{"compound": "Ti2MoAl5", "space_group": "Pmmm", "method": "SCAN", "formation energy per atom [eV atom⁻¹]": -0.38}
{"compound": "CuO", "space_group": "P42/mmc", "system": "on the lattice of PdO", "method": "DFT (LDA)", "electronic density of states near the Fermi level (within about 0.2 eV) [states/eV per atom]": 0.587, "mean Fermi velocity ⟨v_F⟩ [10⁵ m/s]": 2.798}
{"compound": "NiCuIn4", "space_group": "P4/mmm", "method": "DFT-r2SCAN", "minimum optical phonon frequency ω_min at the Γ point (imaginary modes negative) [1/cm]": 73.22}
{"compound": "NaBa2AgBr6", "space_group": "R3", "method": "DFT-r2SCAN", "largest normal-mode wavenumber at the simulation cell's Brillouin-zone center [1/cm]": 161.3}
{"compound": "MnNiO2", "space_group": "Cmmm", "system": "P = 12 GPa", "method": "rigid-ion Morse (force field)", "remark": "without LO-TO splitting", "top zone-centre optical mode [1/cm]": 751}
{"compound": "A15 Nb3Ga", "space_group": "Pm-3n", "method": "mBEEF", "V/N [Å3/atom]": 16.9, "experimental value": "volume 17.21 Å³/atom (diffraction)"}
{"compound": "Ca2SiAl", "space_group": "Cmcm", "system": "with the lattice vectors of Ca2GaAl", "method": "HSE12s", "electronic density of states near the Fermi level (within about 0.2 eV) [states/eV per atom]": 0.472}
{"compound": "Sr2C3", "space_group": "Pnnm", "method": "PBEsol+D3(BJ)", "average electron effective mass [m_e]": 0.64}
{"compound": "AgZnIn", "space_group": "F-43m", "method": "DFT (LDA)", "V/N [Å3/atom]": 19.7}
{"compound": "FePtNi", "space_group": "I4mm", "system": "+2.4% biaxial strain in the (110) plane", "method": "DFT-HSE06", "remark": "doubtful: it relaxed to a cell whose proportions differ from the given one's by over 8%", "calculated energy band gap [eV]": 0.00}
{"compound": "AgCd2GaSe4", "space_group": "I-42m", "method": "vdW-DF-cx", "average electron effective mass [m_e]": 0.05}
{"compound": "MoAlB4", "space_group": "P6/mmm", "method": "DFT-HSE06", "remark": "without LO-TO splitting", "top zone-centre optical mode [1/cm]": 889}
{"compound": "Mg2Sc2Rh3", "space_group": "R-3m", "method": "OFR2", "remark": "doubtful: it includes the strain energy of another functional's geometry", "formation energy per atom [eV atom⁻¹]": -0.64}
{"compound": "LuAlTa2O8", "space_group": "Imm2", "method": "DFT-HSE06", "polycrystalline transverse sound velocity [km/s]": 3.480, "Debye temperature from elastic wave velocities [K]": 512.0}
{"compound": "RbMgInBr6", "space_group": "P312", "method": "optPBE-vdW", "average electron effective mass [m_e]": 0.58}
{"compound": "PtZn2", "space_group": "P-3m1", "method": "PBEsol+SOC", "minimum optical phonon frequency ω_min at the Γ point (imaginary modes negative) [1/cm]": 82.04}
{"compound": "ScAlN2", "space_group": "R3m", "system": "+1% (0001) biaxial strain", "method": "DD-RSH-CAM", "calculated energy band gap [eV]": 4.66}
{"compound": "CuAgCdSnS4", "space_group": "I-4", "method": "HSE12", "calculated energy band gap [eV]": 1.59}
{"compound": "CrB-type YGe", "space_group": "Cmcm", "method": "HSEsol", "electronic density of states near the Fermi level (within about 0.2 eV) [states/eV per atom]": 0.385, "mean Fermi velocity ⟨v_F⟩ [10⁵ m/s]": 5.818}
{"compound": "Cd4SnSb", "space_group": "P4/mmm", "method": "DFT-PBEsol", "calculated energy band gap [eV]": 0.00}
{"compound": "Ru3Zn2Si", "space_group": "Cmmm", "method": "SevenNet-l3i5 (machine-learned potential)", "incompressibility [GPa]": 196}
{"compound": "Hg2BeSSe2", "space_group": "P3m1", "method": "HISS", "calculated energy band gap [eV]": 0.82}
{"compound": "SnPbGe3Si3", "space_group": "Pm", "method": "SevenNet-0 (machine-learned potential)", "formation energy per atom [eV atom⁻¹]": 0.19}
{"compound": "SrGeBr6", "space_group": "Fm-3m", "method": "DFT-r2SCAN", "average electron effective mass [m_e]": 0.35}
{"compound": "Cu2ZnSiS2Te2", "space_group": "C2", "system": "+1.5% biaxial strain in the (001) plane, other dimensions held", "method": "PET-MAD-S 1.6 (machine-learned potential)", "E_strain [meV per atom]": 4.589, "average of the two in-plane principal stresses (tension taken as positive) [GPa]": 2.154}
{"compound": "1T-titanium(IV) telluride", "system": "+0.5% uniaxial deformation along [1-100]", "method": "r2SCAN+D3(BJ)", "remark": "without LO-TO splitting", "top zone-centre optical mode [1/cm]": 273}
{"compound": "zinc telluride", "system": "+1.5% (111) biaxial strain", "method": "DFT-HSE06", "calculated energy band gap [eV]": 2.03, "experimental value": "unstrained ZnTe (zinc blende, F-43m): band gap 2.25 eV"}
{"compound": "Pt4Ni6LiAu", "space_group": "I4/mmm", "method": "DFT-PBEsol", "electronic density of states near the Fermi level (within about 0.4 eV) [states/eV per atom]": 1.339, "spin polarization near the Fermi level [%]": -35.20, "modulus of rigidity (Hill average) [GPa]": 92.86, "Young's modulus (Voigt–Reuss–Hill average) [GPa]": 242.1, "elastic constant C11 [GPa]": 310.1, "elastic constant C12 [GPa]": 167.2}
{"compound": "Pt2SSe", "space_group": "P-4m2", "method": "TM", "V/N [Å3/atom]": 19.8}
{"compound": "LiTiNO", "space_group": "P-6m2", "method": "r2SCAN50", "calculated minimum direct band gap [eV]": 4.481}
{"compound": "PdPtAuCu2", "space_group": "Cm", "system": "P = 2.5 GPa", "method": "DFT-r2SCAN", "longest Pt–X distance (X = first-shell neighbor) [Å]": 2.781, "relative change in volume ΔV/V_0 [%]": -1.314}
{"compound": "RaAuSF", "space_group": "P4/nmm", "method": "DFT-HSE06", "V/N [Å3/atom]": 22.2}